Calculated properties

Lu2S3 (Ia-3) | HSE06 | computed band gap 3.22 eV; vs experiment: Lu2S3 (R-3c): band gap 3.2 eV